beta-Si3N4 (P63/m), +1.5% biaxial strain in the (0001) plane by HSE06@PBE => calculated minimum direct band gap 6.001 eV [experimental value: unstrained Si3N4 (cubic spinel, Fd-3m): band gap 4.8 eV (powder, soft X-ray absorption and emission spectroscopy)]
GeSSe, sheet by vdW-DF-C09 (remark: doubtful) => valence band maximum below the vacuum level 5.65 eV
orthorhombic TiMnGa2 (Cmmm, No. 65), (001) plane strained biaxially by +1.5% by GGA-PBEsol => d_max from Ga to its first coordination shell 2.795 angstrom, ε_⊥ (normal to the (001) plane) -1.417 %
rutile hafnia by LDA (remark: doubtful; without LO-TO splitting) => ω_max(Γ) 818 cm⁻¹ [experimental value: HfO2 (P21/c): highest zone-centre phonon 773 cm⁻¹ (Raman scattering)]
cubic Rb2NaYF6 (Fm-3m, No. 225), same cell size and shape as Cs2NaYF6 by r²SCAN => calculated band-gap energy 7.28 eV
cubic STO, [110] axis strained uniaxially by -1% by GGA-PBEsol => total energy per atom referenced to zero strain 1.116 meV per atom, σ (uniaxial, tension positive) -2.935 GPa
orthorhombic SnTiO3 (Amm2, No. 38), at 2.5 GPa by GGA-PBEsol => V/N 12.1 Å³/atom
tetragonal La2AuZn (P4/mmm, No. 123), ε_biax = +2.4% in the (001) plane, all other strains zero by PET-OMat-S (machine-learned potential) => total energy per atom referenced to zero strain 11.54 meV per atom, half-trace of the in-plane stress tensor (compression negative) 2.738 GPa